DFT results

Nb2Ti3Ir (R-3m), on the lattice of Zr2Ti3Ir / LDA (VWN) / average DOS within approximately ±0.2 eV of the Fermi level: 1.077 states/eV per atom
MgTiAuZn (F-43m), on the lattice of MgZrAuZn / DFT-r2SCAN / average nearest-neighbor distance: 2.865 Å / average nearest-neighbor distance at the 8-coordinate Ti site: 2.865 Å
Pb4S2SeTe (Cm) / DFT-r2SCAN / lowest ω_opt(Γ) (< 0 if imaginary): -28.53 cm-1
TaNbGe (Fmmm), +1% uniaxial strain along [001] / DFT-HSE06 / lowest ω_opt(Γ) (< 0 if imaginary): 43.33 cm-1
ZrCrN (P4/nmm) / SCAN / formation energy: -1.23 eV/atom
CdGa4Sb4S (R3m) / DFT-PBEsol / formation energy: -0.21 eV/atom
GaAl2P3 (P3m1) / GFN1-xTB (tight binding) / volume per atom: 21.8 Å3/atom
delafossite CuGaO2 / DFT-PBEsol / calculated band gap: 0.93 eV [expt.: band gap 2.55 eV (powder, optical absorption)]
IrAg7 (Fm-3m), +3% biaxial strain in the (001) plane, other dimensions held / DFT-HSE06 (remark: without LO-TO splitting) / highest Γ-point phonon frequency: 154 cm-1
Ga5PAsSb3 (R3m) / DFT-r2SCAN / volume per atom: 25.9 Å3/atom
NiAl3 (Cmcm) / DFT-PBEsol / volume per atom: 14.4 Å3/atom
Pt5Cu (P-62m) / EAM (force field) (remark: without LO-TO splitting) / highest Γ-point phonon frequency: 182 cm-1
LaTiTaO6 (P-31c), +1% biaxial strain in the (0001) plane / DFT (LDA) / calculated minimum direct band gap: 3.440 eV
YInF6 (Fm-3m) / SevenNet-0 (machine-learned potential) / volume per atom: 19.7 Å3/atom
Ni4HgSb (C2/m) / SOGGA11 / average DOS within approximately ±0.2 eV of the Fermi level: 0.906 states/eV per atom
MgZn3Te4 (P-43m) / PET-OMat-S+D3(BJ) (machine-learned potential) / formation energy referenced to the F-43m phases of ZnTe and MgTe: 12.63 meV/atom
Y5Si2O12 (C2/m) / DFT-PBEsol / average DOS within approximately ±0.4 eV of the Fermi level: 0.528 states/eV per atom
Au2AgZn (Pm) / DFT-PBEsol / longitudinal sound speed in the polycrystalline material: 3.369 km/s / transverse elastic wave velocity in the polycrystal: 1.111 km/s / Debye temperature from elastic constants: 148.9 K
Cd2Hg3Zn3Se8 (P3m1) / PET-MAD-S 1.6 (machine-learned potential) / C44: 15.56 GPa / Poisson's ratio (Voigt–Reuss–Hill average): 0.342 / longitudinal sound speed in the polycrystalline material: 3.419 km/s / transverse elastic wave velocity in the polycrystal: 1.674 km/s / Debye temperature from elastic constants: 187.1 K
Mg3Zn2O5 (I4/mmm), at 6 GPa / evGW0@r²SCAN / calculated band gap: 5.11 eV
rhombohedral double perovskite Ba2BiSbO6 / PBEsol+D3(BJ) / calculated minimum direct band gap: 2.392 eV
InPS2Se2 (C2) / r²SCAN+D3(BJ) / lowest ω_opt(Γ) (< 0 if imaginary): 54.74 cm-1 / ε∞ (isotropic average): 5.921 / direction-averaged n(0): 2.433
Nb2Zn (P4/nmm) / DFT-r2SCAN / average DOS within approximately ±0.2 eV of the Fermi level: 0.871 states/eV per atom
LaWN3 (Pmc21) / PET-MAD-S 1.6 (machine-learned potential) (remark: without LO-TO splitting) / highest Γ-point phonon frequency: 928 cm-1
Cd2ThS4 (Cmmm) / DD-RSH-CAM+SOC / calculated band gap: 1.45 eV
CaFe2SiP (I4mm) / DFT-PBEsol / volume per atom: 14.2 Å3/atom
Al3As2Sb (I-4m2), at 6 GPa / DFT-r2SCAN / volume per atom: 23.2 Å3/atom
Zn2RhCu (P4mm) / DFT-PBEsol / formation energy: -0.14 eV/atom
CdAl4As4Te (R3m) / DFT (LDA) / calculated minimum direct band gap: 0.779 eV
chalcopyrite AgGaSe2 (I-42d) / PET-OMAD-S (machine-learned potential) / volume per atom: 24.3 Å3/atom [expt.: volume 24.42 Å³/atom (diffraction)]
VTi3Si2Ge2 (Pm), on the lattice of ZrTi3Si2Ge2 / DFT-r2SCAN / average nearest-neighbor distance: 2.557 Å / average nearest-neighbor distance at the 7-coordinate V site: 2.660 Å
CdTi2Mo (P4/mmm), on the lattice of MgTi2Mo / DFT (LDA) / average DOS within approximately ±0.2 eV of the Fermi level: 0.941 states/eV per atom / average Fermi velocity: 3.075 10⁵ m/s